When rhombohedral Sb (space group R3̄m) (uniaxial strain ∥ [11̄00]: +0.5%) is calculated with DFT-PBEsol, the cell length a is 4.334 Å, the lattice constant c is 11.05 Å, the density is 6.773 g/cm³, the average nearest-neighbor distance ⟨dNN⟩ is 2.925 Å, the minimum first-shell coordination distance d_min of Sb is 2.925 Å and the longest Sb bond length in the first coordination shell is 3.301 Å. Experimentally, unstrained Sb (R-3m) has a = 4.301, c = 11.232 Å (78 K, diffraction). Experimentally, unstrained Sb (metallic, hexagonal, R-3m) has a density of 6.684 g/cm³.

We ran PET-OMat-S (machine-learned potential) on cubic LaZn (space group Pm3̄m) (-0.5% (110) biaxial strain) (remark: without LO-TO splitting) and found that its highest-frequency Γ mode without LO–TO splitting is 116 1/cm.